## SnSi5C4Ge2 (P3m1, #156), under uniaxial strain of -0.5% in the [1-100] direction
GGA-PBE results
lattice parameter a: 3.386 Å
c: 17.50 Å
crystal density: 4.313 g/cm3
nearest-neighbor distance averaged over all atoms: 1.989 Å
shortest bond length from Sn to its first coordination sphere: 2.127 Å
distance from Sn to its farthest first-shell neighbor: 2.128 Å

## Zn3SeTe2 (C222, #21)
r²SCAN results
lattice parameter a: 4.249 Å
b-axis length: 7.174 Å
c: 9.495 Å
crystal density: 6.084 g/cm3
nearest-neighbor distance averaged over all atoms: 2.603 Å

## V2NaO5 (Pmn2_1, #31)
PBE+U results
lattice parameter a: 3.646 Å
b-axis length: 5.129 Å
c: 11.49 Å
experiment: a = 3.612, b = 4.791, c = 11.329 Å (diffraction, on the paper's own axes)

## Al3InAs4 (P-43m)
r²SCAN results
lattice parameter a: 5.779 Å
crystal density: 4.263 g/cm3
nearest-neighbor distance averaged over all atoms: 2.486 Å

## Mn4Tm3Ge4 (Immm, #71)
GGA-PBE results
lattice parameter a: 4.032 Å
b-axis length: 7.100 Å
c: 13.48 Å

## EuGd2O3 (Imm2, #44)
GGA-PBE results
lattice parameter a: 3.831 Å
b-axis length: 11.48 Å
c: 5.419 Å
crystal density: 7.168 g/cm3
nearest-neighbor distance averaged over all atoms: 2.308 Å
shortest bond length from Gd to its first coordination sphere: 2.276 Å

## lutetium nickel borocarbide (I4/mmm, #139), under uniaxial strain of +0.75% in the [110] direction
GGA-PBEsol results
lattice parameter a: 3.443 Å
c: 10.44 Å
crystal density: 8.750 g/cm3
nearest-neighbor distance averaged over all atoms: 1.834 Å
shortest bond length from Lu to its first coordination sphere: 2.425 Å
distance from Lu to its farthest first-shell neighbor: 2.444 Å
experiment: unstrained LuNi2B2C (I4/mmm): a = 3.463 Å (298 K)

## Cd3S2Se (P3m1, #156)
GGA-PBEsol results
lattice parameter a: 4.182 Å
c: 20.52 Å
crystal density: 5.132 g/cm3
nearest-neighbor distance averaged over all atoms: 2.548 Å
shortest bond length from Se to its first coordination sphere: 2.606 Å
distance from Se to its farthest first-shell neighbor: 2.635 Å

## Ge2SiC (Pmm2, #25), under an applied pressure of 3 GPa
GGA-PBEsol results
lattice parameter a: 3.308 Å
b-axis length: 3.766 Å
c: 10.41 Å
crystal density: 4.747 g/cm3
nearest-neighbor distance averaged over all atoms: 2.142 Å
shortest bond length from C to its first coordination sphere: 1.903 Å

## Al2Ga5InN8 (I-4m2, #119), ε_biax = -0.5% in the (001) plane
GGA-PBEsol results
lattice parameter a: 6.374 Å
c: 9.111 Å
crystal density: 5.648 g/cm3
nearest-neighbor distance averaged over all atoms: 1.923 Å
shortest bond length from N to its first coordination sphere: 1.880 Å
distance from N to its farthest first-shell neighbor: 2.086 Å

## Sc2Ge2Te5 (P-3m1)
rev-vdW-DF2 results
lattice parameter a: 4.168 Å
c: 17.07 Å
crystal density: 5.648 g/cm3
nearest-neighbor distance averaged over all atoms: 2.915 Å
shortest bond length from Sc to its first coordination sphere: 2.843 Å
distance from Sc to its farthest first-shell neighbor: 3.065 Å

## Zn3S2Se (C222, #21), under uniaxial strain of +1.2% in the [010] direction
GGA-PBE results
lattice parameter a: 3.826 Å
b-axis length: 6.843 Å
c: 8.833 Å
crystal density: 4.872 g/cm3
nearest-neighbor distance averaged over all atoms: 2.418 Å
shortest bond length from S to its first coordination sphere: 2.397 Å

## Mg2HgZnSe4 (Cm)
GGA-PBEsol results
lattice parameter a: 15.44 Å
b-axis length: 4.184 Å
c: 7.217 Å
crystal density: 5.062 g/cm3
nearest-neighbor distance averaged over all atoms: 2.519 Å
conventional-cell β: 117.5 °

## Sn3Sr2BaO9 (P4/mmm, #123), under uniaxial strain of +0.8% in the [110] direction
r²SCAN results
lattice parameter a: 4.102 Å
c: 12.25 Å
crystal density: 6.550 g/cm3
nearest-neighbor distance averaged over all atoms: 2.208 Å
shortest bond length from Sr to its first coordination sphere: 2.867 Å
distance from Sr to its farthest first-shell neighbor: 2.915 Å

## Fe2PCl (P4mm, #99), under uniaxial strain of -2% in the [110] direction
rev-vdW-DF2 results
lattice parameter a: 3.403 Å
c: 5.714 Å
crystal density: 4.470 g/cm3
nearest-neighbor distance averaged over all atoms: 2.313 Å
shortest bond length from P to its first coordination sphere: 2.284 Å
distance from P to its farthest first-shell neighbor: 2.284 Å

## NbTaLi2O6 (C2, #5), ε_biax = +1.5% in the (001) plane
GGA-PBE results
lattice parameter a: 5.175 Å
b-axis length: 9.869 Å
c: 5.168 Å
crystal density: 4.887 g/cm3
nearest-neighbor distance averaged over all atoms: 1.980 Å
shortest bond length from Ta to its first coordination sphere: 1.967 Å

## MoTaHfC3 (C2/c, #15), under uniaxial strain of +2% in the [010] direction
GGA-PBE results
lattice parameter a: 5.486 Å
b-axis length: 9.713 Å
c: 5.475 Å
crystal density: 11.89 g/cm3
nearest-neighbor distance averaged over all atoms: 2.227 Å
shortest bond length from C to its first coordination sphere: 2.217 Å

## Sr2EuCu8Pb3 (Pnnm)
PBE+U results
lattice parameter a: 9.833 Å
b-axis length: 13.85 Å
c: 4.394 Å

## AlTiBi2O6 (Amm2, #38)
GGA-PBEsol results
lattice parameter a: 7.726 Å
b-axis length: 5.478 Å
c: 5.593 Å
crystal density: 8.260 g/cm3
nearest-neighbor distance averaged over all atoms: 1.958 Å

## Sc3CoC4 (Immm), +1% biaxial strain in the (001) plane
GGA-PBE results
lattice parameter a: 3.461 Å
b-axis length: 4.381 Å
c: 11.89 Å
crystal density: 4.454 g/cm3
nearest-neighbor distance averaged over all atoms: 1.875 Å
shortest bond length from Co to its first coordination sphere: 2.073 Å
experiment: Sc3CoC4 (high-temperature orthorhombic, Immm): a = 3.395, b = 4.375, c = 11.997 Å (single crystal, 300 K, single-crystal X-ray diffraction, on the paper's own axes)

## TiZrGe2 (Amm2, #38)
GGA-PBE results
lattice parameter a: 7.552 Å
b-axis length: 3.861 Å
c: 4.890 Å
crystal density: 6.623 g/cm3
nearest-neighbor distance averaged over all atoms: 2.670 Å
shortest bond length from Ge to its first coordination sphere: 2.635 Å

## GeSi7 (Pm, #6)
GGA-PBE results
lattice parameter a: 6.400 Å
b-axis length: 3.874 Å
c: 6.708 Å
crystal density: 2.688 g/cm3
nearest-neighbor distance averaged over all atoms: 2.369 Å
conventional-cell β: 90.00 °

## Ni2CaB2O7 (R-3c, #167)
PBE+U results
lattice parameter a: 4.932 Å
c: 47.58 Å

## Sn3Fe2Eu3 (Cmcm, #63)
PBE+U results
lattice parameter a: 4.709 Å
b-axis length: 11.63 Å
c: 15.67 Å